We ran DFT (PBEsol) on PbIrAs2 (R3m) (at 4 GPa) and found that its a-axis length is 3.797 Å, its calculated density is 9.545 g/cc, its mean NN distance is 2.437 Å and its average nearest-neighbor distance at the 4-coordinate Ir site is 2.345 Å.
When Ru₁₀CrNb₅B₄ (P4/m) is calculated with DFT (PBE), the a-axis length is 9.403 Å and the c-axis lattice parameter is 2.988 Å.
We ran PBE+U on EuCo6Sn6 (P6/mmm) and found that its a-axis length is 5.413 Å and its c-axis lattice parameter is 8.649 Å.
We ran DFT-LDA on PbNbS₂ (P6₃/mmc) and found that its a-axis length is 3.313 Å, its c-axis lattice parameter is 17.55 Å, its calculated density is 7.251 g/cc and its mean NN distance is 2.551 Å.
When coesite (SiO2) (C2/c) is calculated with DFT (PBEsol), the a-axis length is 7.201 Å, the cell parameter along the b axis is 12.50 Å, the c-axis lattice parameter is 7.181 Å, the calculated density is 2.839 g/cc, the mean NN distance is 1.628 Å and the lattice angle β of the conventional cell is 119.5 degrees. In the lab, SiO2 (C2/c) shows a = 7.143, c = 12.36 Å (coesite, 296 K, monoclinic setting with gamma = 120 deg, X-ray diffraction, on the paper's own axes) and a density of 2270 kg/m³ (α tridymite).
We ran r2SCAN meta-GGA on AgMg₂Li (Fm3̄m) (-0.75% [111] uniaxial strain) and found that its a-axis length is 6.612 Å, its calculated density is 3.755 g/cc, its mean NN distance is 2.847 Å, its min. Mg–1NN distance is 2.847 Å, its maximum first-shell bond length around magnesium is 2.869 Å and its mean ε_trans is 0.095 %.
We ran PBE+D3(BJ) on SeF4 (P212121) and found that its a-axis length is 5.274 Å, its cell parameter along the b axis is 5.713 Å, its c-axis lattice parameter is 10.65 Å, its calculated density is 3.208 g/cc and its mean NN distance is 1.795 Å.
We ran DFT (PBEsol) on TiBa₂OF₆ (Cc) (+3% [010] uniaxial strain) and found that its a-axis length is 11.28 Å, its cell parameter along the b axis is 9.546 Å, its c-axis lattice parameter is 7.158 Å, its calculated density is 4.893 g/cc, its mean NN distance is 2.164 Å and its min. Ti–1NN distance is 1.747 Å. When TiBa2OF6 (Cc) is measured, a = 11.446, b = 9.304, c = 7.252 Å (diffraction structure refinement, on the paper's own axes).
We ran DFT (PBEsol) on ordered NiGe₀.₅Si₀.₅ (P2₁/m) and found that its a-axis length is 5.238 Å, its cell parameter along the b axis is 3.372 Å, its c-axis lattice parameter is 11.28 Å, its calculated density is 7.274 g/cc, its mean NN distance is 2.292 Å and its lattice angle β of the conventional cell is 90.08 degrees.
We ran DFT (PBE) on AlGa₂N₃ (Imm2) and found that its a-axis length is 3.182 Å, its cell parameter along the b axis is 9.547 Å, its c-axis lattice parameter is 4.495 Å, its calculated density is 5.068 g/cc and its mean NN distance is 1.924 Å.
We ran DFT (PBE) on WRuIr2O8 (Cmmm) and found that its a-axis length is 6.503 Å, its cell parameter along the b axis is 6.642 Å, its c-axis lattice parameter is 6.189 Å, its calculated density is 9.906 g/cc, its mean NN distance is 1.964 Å and its min. Ir–1NN distance is 2.007 Å.
When ordered TiGe₀.₅Si₁.₅ (P2/c) (+2% biaxial strain parallel to (001)) is calculated with r2SCAN meta-GGA, the a-axis length is 4.934 Å, the cell parameter along the b axis is 8.494 Å, the c-axis lattice parameter is 4.932 Å, the calculated density is 4.685 g/cc, the mean NN distance is 2.559 Å and the min. Ti–1NN distance is 2.564 Å.